RhCoNi4Al6 in Pmm2, #25 by r²SCAN+rVV10 → mean density of states in a window of roughly ±0.4 eV centred on EF 0.404 states/eV per atom, spin polarization near EF -7.76 %, maximum site-projected spin moment 1.089 μB
Nb4CrSi3 in I4/mcm, (101) surface, 8.8 Å film by HSE06 → computed Eg 0.0 eV
CaPtGa in P-6m2, #187, neutral Pt on the Ga site, supercell size: 36 atoms, reference: pure elements by r²SCAN-L (remark: doubtful: it includes the strain energy of another functional's geometry) → defect formation enthalpy ΔHf 0.0 eV
La2Zr3Zn2 in R3m, (11-20) surface, 12.7 Å film by r²SCAN+SOC (remark: doubtful: it includes the strain energy of another functional's geometry) → surface energy γ 1.2 J/m2
mercury(II) telluride (HgTe) in P3221, #154 by PBEsol → lattice parameter a 4.512 Å, cell parameter along the c axis 10.18 Å
Zr2TiN in P63/mmc, #194 by r²SCAN → mean density of states in a window of roughly ±0.2 eV centred on EF 0.788 states/eV per atom
Ni2CuSn in P4/mmm, #123 by PBEsol → mean density of states in a window of roughly ±0.4 eV centred on EF 0.516 states/eV per atom
Y2ZnAl in P4/mmm, #123, (110) facet, film thickness 7.5 Å by r²SCAN+SOC → mean density of states in a window of roughly ±0.2 eV centred on EF 0.719 states/eV per atom
ScGeSe3 in Cmc21, #36, free-standing 2D crystal, 1L by LDA (VWN) → mean density of states in a window of roughly ±0.2 eV centred on EF 0.278 states/eV per atom
SrLaAg10 in Pmmm, Zn substituting for Ag (site 2 of 5), 1 in 20 by r²SCAN → mean density of states in a window of roughly ±0.4 eV centred on EF 0.477 states/eV per atom
Hf2PtS3Se3 in Cm, #8, free-standing 2D crystal, 1L by HSE06+D3 → cleavage energy Ecl 0.3 J/m2
RuO2 in C2/m, (001) surface, 10.8 Å film by HSE03 → computed Eg 0.0 eV; vs measured: bulk RuO2 (P42/mnm): band gap = 0 eV (a metal, no gap)
Y5P4S, (100)-oriented slab, ≈9-Å-thick layer, film plane {310} in the underlying cubic frame by HSE03 → mean density of states in a window of roughly ±0.2 eV centred on EF 0.208 states/eV per atom
LaAu2ZnAl in I-4m2 by PBEsol → frequency of the lowest Γ-point optical mode (negative values denote imaginary frequencies) 49.57 cm^-1
Nb5Te4 in I4/m, #87, Al replacing Nb (7-fold site), with 10% aluminum by PBEsol → mean density of states in a window of roughly ±0.4 eV centred on EF 0.484 states/eV per atom
Zr2SnSiTe2 in P-4m2, #115, neutral Sn vacancy defect, supercell size: 24 atoms, reference: pure elements by PET-OMat-S (machine-learned potential) → defect formation enthalpy ΔHf 1.8 eV